Benchmark for wadeite (K2ZrSi3O9)

### Formation energy
| source | value | notes |
|---|---|---|
| r2SCAN | -3.062 eV/atom | calculated |
| r2SCAN+rVV10 | -3.1 eV/atom | calculated |
| HSE06 | -2.941 eV/atom | calculated |
| measured | -4569.9 kJ/mol, or -3.1576 eV/atom | formation enthalpy, wadeite, 298 K, drop-solution calorimetry |

### Volume
| source | value | notes |
|---|---|---|
| HSE06 | 14.32 Å³/atom | calculated |
| r2SCAN+rVV10 | 13.98 Å³/atom | calculated |
| r2SCAN | 14.19 Å³/atom | calculated |
| measured | 14.02 Å³/atom | diffraction |

### Density
| source | value | notes |
|---|---|---|
| r2SCAN+rVV10 | 3.15 g/cm³ | calculated |
| HSE06 | 3.07 g/cm³ | calculated |
| r2SCAN | 3.1 g/cm³ | calculated |
| measured | 3.15 g/cm³ | wadeite |
| measured | 3.16 g/cm³ | wadeite, calculated from X-ray cell |
| measured | 3.1 g/cm³ | wadeite, single crystal, natural mineral, minor Ti and Na |